When Si<sub>O</sub> (4-fold site) in post-perovskite MgGeO<sub>3</sub> (1-in-30 replacement) is calculated with N12-SX, the calculated widest gap near the Fermi level is 2.420 eV and the calculated gap between filled and empty levels is 2.420 eV. In experiments on undoped MgGeO3 (Pbca), the optical gap is 5.68 eV (polycrystal, 295 K, diffuse reflectance).